Calculated properties

formula & symmetry & case & method & remark & result & experiment \\
\hline
CuZnO2 & P3m1, No. 156 & neutral vacancy on the Zn sublattice, 36-atom cell, chemical potentials of the pure elements & SevenNet-0 (machine-learned potential) & - & defect formation energy 3.81 eV & - \\
KO3Br & R3m, No. 160 & neutral interstitial Br, 45-atom cell, chemical potentials of the pure elements & vdW-DF-cx & doubtful: it includes the strain energy of another functional's geometry & defect formation energy 0.54 eV & - \\
In3As2P & Cmc21, No. 36 & - & MACE-MPA-0+D3(BJ) (machine-learned potential) & - & energy of formation -0.19 eV/atom & - \\
Li2VMoO4 & C2/m & - & DFT (PBEsol) & - & density of states within about 0.2 eV of the Fermi level 0.382 states/eV per atom & - \\
cubic ZnIn2S4 & Fd-3m, No. 227 & neutral Zn-on-In antisite defect, 28-atom cell, chemical potentials of the pure elements & MACE-MPA-0 (machine-learned potential) & - & defect formation energy 0.68 eV & - \\
hexagonal diamond Si & P63/mmc, No. 194 & - & DFT (PBEsol) & - & volume 20.0 Å³/atom & Si (Fd-3m): volume = 20.02 Å³/atom (300 K, diffraction) \\
NbW3Se8 & Pmm2, No. 25 & neutral Nb-on-Se antisite defect (site 2 of 4), 24-atom supercell & PBE+D3(BJ) & - & mean outward shift of the defect site's first shell of neighbours 0.013 Å; largest shift of a host atom 0.182 Å & - \\
orthorhombic BaGeO3 & - & (001)-oriented surface, film thickness 19.3 Å & PBE0@PBE & doubtful: the k-mesh, or the interpolation on it, may be too coarse & calculated band gap 5.89 eV & - \\